Simulation summary

Q: What does r2SCAN+rVV10 give for tetragonal Cl₆InSeTl in No. 82 (-2.4% uniaxial deformation along [001])?
A: The calculated minimum direct band gap is 2.522 eV.

Q: What does hybrid DFT (HSE06) give for MgBeZn2O4 in P3m1?
A: The calculated minimum direct band gap is 3.601 eV.

Task: estimate the TPSS result for monoclinic H₂O₃PRbS in No. 8.
Answer: calculated minimum direct band gap 5.057 eV

Q: What does TASK give for tetragonal CaCsSb in No. 129 (at the lattice parameters of CsSrSb)?
A: The calculated minimum direct band gap is 3.131 eV.

Task: estimate the rVV10 result for monoclinic AlCl₆Y in No. 5.
Answer: calculated minimum direct band gap 4.221 eV

Q: What does hybrid DFT (HSE06) give for monoclinic K₂NbO₆Ta in No. 8?
A: The calculated minimum direct band gap is 3.571 eV.

Q: What does DFT (PBEsol) give for wurtzite BP in P63mc (+1% biaxial strain in the (10-10) plane)?
A: The calculated minimum direct band gap is 2.611 eV.
When BP (F-43m) is measured, the smallest direct gap is 4.25 eV (film, photo- and electroreflectance).

Task: estimate the GW (G₀W₀@HSE06) result for YAgOTe in R-3m.
Answer: calculated minimum direct band gap 1.211 eV